DFT results

TlZr$_3$ [Pm$\bar{3}$m] | r²SCAN | average volume per atom: 22.4 Å3/atom
PdK$_2$Cl$_6$ [P4/mnc] | PBE | average volume per atom: 27.7 Å3/atom [measured: PdK2Cl6 (Fm-3m): volume = 24.86 Å³/atom (diffraction)]
ScRbSe$_2$ [R$\bar{3}$m] | r²SCANh | computed direct gap E$_g$^dir: 3.04 eV | crystallographic density D$_x$: 4.35 g/cm³
CrNa$_3$F$_6$ [R$\bar{3}$] | r²SCAN+U | average volume per atom: 12.6 Å3/atom [measured: CrNa3F6 (P21/c): volume = 12.39 Å³/atom (diffraction)]